Simulation summary

formula  space group  theory  average volume per atom [A^3/atom]  measured
marcasite-type OsP2  No. 58  r²SCAN+D3  14.6  volume = 14.45 Å³/atom (120 K, diffraction)